Simulation summary

Q: What does DFT-HSE06 give for Sr2PdO3 [Immm]?
A: The formation enthalpy is -2.1 eV/atom.

Task: estimate the DFT (LDA) result for L12 ZrAl3 [Pm-3m].
Answer: formation enthalpy -0.5 eV/atom
Experiment gives ZrAl3 (I4/mmm) a formation enthalpy of -206 kJ/mol (at 298 K, by solution calorimetry).

Task: estimate the DFT-HSE06 result for Cs₃Ag₃Sb₂ [R3̄m].
Answer: calculated energy band gap 1.8 eV

Task: estimate the Boltzmann equation in PET-MAD, on a structure that the potential relaxed and DFT didn't result for KLaF₄ (potassium lanthanum fluoride) [R3̄m] (temperature: 300).
Answer: fractional contribution of the wave-like channel to κph at T = 300 K from the BTE using a machine-learning potential (MLP) 6 % and Γ_4ph/Γ_total of heat-carrying modes (300 K, BTE, ML potential) 12 %

Task: estimate the r²SCAN, of the electrons alone, at long wavelengths result for K₂LaYO₄ [C2/m].
Answer: refractive index n 1.848 and double refraction 0.169

Q: What does the Bethe-Salpeter equation (on r²SCAN's bands) give for ilmenite-type magnesium metagermanate [R3̄]?
A: The S1 exciton binding energy (BSE) is 0.422 eV, the energy offset ΔE of the lowest optically bright exciton from the lowest singlet state is 0.000 meV and the splitting between the lowest singlet and the first non-dark singlet is 0.000 meV.

Q: What does r²SCAN+rVV10 give for LiGe₂N₃ [Imm2]?
A: The formation enthalpy is -0.5 eV/atom.

Task: estimate the the Wannier-Mott model (on r²SCAN's masses and permittivity) result for BaCN₂ (barium cyanamide) [Pnnm].
Answer: Wannier-Mott exciton binding energy 0.745 eV and Wannier-Mott exciton radius 3.1 angstrom

Q: What does DFT-PBEsol give for CaBN [C2/m]?
A: The room-temperature resistivity is 24 μΩ·cm.

Task: estimate the r²SCAN+rVV10 result for K₂RhC₂ [P3̄m1].
Answer: transport spin polarisation Pt (negative for minority spin) 0.0 %, root-mean-square Fermi speed ⟨v_F²⟩^(1/2) 7.60 10⁵ m/s, minimum plasma frequency over all directions 0.25 eV, resistivity–mean free path product 22.5 10⁻¹⁶ Ω m², best-axis resistivity scaling figure of merit ρ0 × λ 7.5 10⁻¹⁶ Ω m² and ωp,max 7.04 eV

Task: estimate the a calculation of effective masses (r²SCAN on HSE06's structure, without spin-orbit coupling) result for CuAlSn₂P₄ [I4̄].
Answer: mh* along the lightest direction 0.39 m0, largest principal effective mass of holes 0.50 m0, VB1–VB2 splitting at the VBM 0.00 eV, smallest splitting between the lowest and next conduction bands near the conduction band minimum 0.10 eV, closest approach in energy of the top valence band to the next lower band around the VBM 0.00 eV and direction-averaged effective mass of electrons or holes, whichever is heavier (r2SCAN) 0.42 m0

Task: estimate the DFT-HSE06 result for ZrSn2O6 [P-31m].
Answer: calculated energy band gap 5.0 eV

Task: estimate the a learned potential, at 300 K with vibrations, on a structure that the potential relaxed and DFT didn't result for Pd₇Ag₄Ge₆ [Im3̄m].
Answer: V(300 K) from an ML potential including phonons 15.93 Å³ per atom

Q: What does HSE06+D3 give for MoO₃ (molybdenum trioxide) [P2₁]?
A: The calculated energy band gap is 3.3 eV.
Measurements on MoO3 (Pnma) find a band gap of 2.8 eV (powder, diffuse reflectance).

Q: What does DFT-r2SCAN give for Li2YbIn [Fm-3m]?
A: The ρ is 5.96 g/cm3, the decomposition energy (negative if stable) is 13 meV/atom, the crystal binding energy relative to isolated atoms is 2.22 eV/atom and the total DOS at the Fermi energy is 1.32 per eV per atom.

Q: What does r²SCAN+rVV10 give for ZnSc₂S₄ [Fd3̄m] (remark: without LO-TO splitting)?
A: The maximum zone-center phonon frequency (no LO-TO splitting) is 386 1/cm.